Computed values

GaNbCGe (P3m1) / MACE-MPA-0 (machine-learned potential) / cell volume per atom 17.0 Å³/atom
S3Sb2, 2D form / DFT-PBEsol / ionisation energy 5.79 eV
Pb2ScNbO6 (P4/mmm) / B3LYP / calculated direct band gap 2.879 eV [measured: Pb2ScNbO6 (alloy, Pm-3m): band gap = 3.2 eV (optical absorption edge)]
CaZn3O4 (Amm2), -2% biaxial strain in the (010) plane / DFT-r2SCAN / cell volume per atom 13.5 Å³/atom
MgCd2Zn3O6 (P3m1) / MACE-MPA-0 (machine-learned potential) / stiffness matrix element C44 23.65 GPa
O14P4TiV (P1, #1) / DFT-PBE / maximum site-projected spin moment 0.787 μB
BrGdO (P4/nmm, #129), under biaxial strain of -3% in the (001) plane / PBE+D3(BJ) / calculated band gap 2.94 eV
zincblende Sn0.5Ge0.5, under biaxial strain of -1.5% in the (001) plane / GFN1-xTB (tight binding) / E_strained − E_unstrained 2.791 meV/atom / average of the two in-plane principal stresses (tension taken as positive) -1.075 GPa
AuCdGe8 (Cmmm, #65) / PET-OMAD-S (machine-learned potential) / cell volume per atom 20.4 Å³/atom
AgCs6CuO2 (P-6m2, #187), under biaxial strain of -1% in the (0001) plane / DFT-r2SCAN / cell volume per atom 39.5 Å³/atom
ordered Sn0.5Ge0.5O2 (I41/a, #88) / PET-MAD-S 1.6 (machine-learned potential) / incompressibility 200 GPa
anatase TiO2 (I41/amd), -1.5% biaxial strain in the (001) plane / Buckingham (force field) / E_strained − E_unstrained 7.016 meV/atom / average of the two in-plane principal stresses (tension taken as positive) -6.692 GPa
zincblende AlAs / DFT-r2SCAN / cell volume per atom 22.9 Å³/atom [measured: volume = 22.67 Å³/atom (diffraction)]
Nb5CN4 (R-3m), at 9 GPa / PET-OMAD-S (machine-learned potential) / cell volume per atom 10.3 Å³/atom
K2Na2OCl2 (I4/mmm), on the lattice of K2Na2OBr2 / HSE06@PBE / calculated band gap 2.67 eV
FeMoPSb (P3m1, #156) / MACE-MPA-0 (machine-learned potential) / lowest optical-branch frequency at the BZ center (negative for an imaginary mode) 115.5 cm⁻¹
Zr3Si3N8 (R-3m) / PET-MAD-S 1.6+D3(BJ) (machine-learned potential) / cell volume per atom 10.8 Å³/atom
ordered Mg0.25Cd0.5Zn0.25O (P3m1, #156), under biaxial strain of -0.5% in the (11-20) plane / DFT-PBE / cell volume per atom 14.5 Å³/atom
PbCdSnTe4 (R3m) / rev-vdW-DF2 / cell volume per atom 31.4 Å³/atom
MoTe4Ti (P4/mmm, #123), under biaxial strain of +0.75% in the (001) plane / DFT-HSE06 / net magnetic moment μ 0.53 Bohr magnetons per atom
AlBiO3 (R3m, #160), under biaxial strain of +1.5% in the (0001) plane / DFT-r2SCAN / a-axis length 5.450 Å / c-axis lattice parameter 6.695 Å / ρ 8.215 g cm⁻³ / average nearest-neighbour interatomic distance 1.949 Å / shortest O–neighbor distance in the first coordination shell 1.875 Å / out-of-plane strain normal to (0001) -0.338 % [measured: unstrained AlBiO3 (perovskite, R3c): density = 8.201 g/cm³ (from unit-cell volume)]
CdSe4Y2 (P3m1, #156), at p = 1.5 GPa / SevenNet-0 (machine-learned potential) / lowest optical-branch frequency at the BZ center (negative for an imaginary mode) -30.29 cm⁻¹
TaNbVN3 (P3m1), +3% uniaxial strain along [0001], other dimensions held / DFT-r2SCAN (remark: doubtful) / density of states within about 0.2 eV of the Fermi energy 0.064 states/eV per atom
Al2Cu (P-3m1, #164), uniaxial [1-100] strain of +1% / revPBE / cell volume per atom 15.0 Å³/atom [measured: unstrained Al2Cu (I4/mcm): volume = 14.96 Å³/atom (diffraction)]